elpasolite-type N₂H₈NaInF₆ by r2SCAN+rVV10 -> mean atomic volume 8.6 Å³ per atom
Cr₃TiGe₂C₂ (P3m1) by r2SCAN -> mean atomic volume 12.3 Å³ per atom
paraelectric strontium bismuth tantalate (I4/mmm) by r2SCAN+rVV10 -> mean atomic volume 13.3 Å³ per atom [expt.: volume = 13.85 Å³/atom (diffraction)]
magnesium cyanamide (R-3m) by r2SCAN -> mean atomic volume 10.8 Å³ per atom
NbTaO₄ (I4₁/a) by HSE06 -> mean atomic volume 11.6 Å³ per atom
tetragonal perovskite cesium lead iodide dibromide (P4/mbm) by r2SCAN -> mean atomic volume 42.9 Å³ per atom
SrO3 (Aea2) by HSE06 -> mean atomic volume 14.4 Å³ per atom
Be₆Cd₂₃SrSe₃₀ (P1) by HSEsol -> mean atomic volume 25.5 Å³ per atom
Nd4Cu2O7 (C2/m) by r2SCAN -> mean atomic volume 14.8 Å³ per atom
KNaBi2Ti4O12 (Amm2) by r2SCAN -> mean atomic volume 12.8 Å³ per atom
Ba4BiS2 (Cmcm) by r2SCAN+rVV10 -> mean atomic volume 38.9 Å³ per atom
PdCu₈B₈C₃₁N₃₂ (P1) by r2SCAN -> mean atomic volume 15.6 Å³ per atom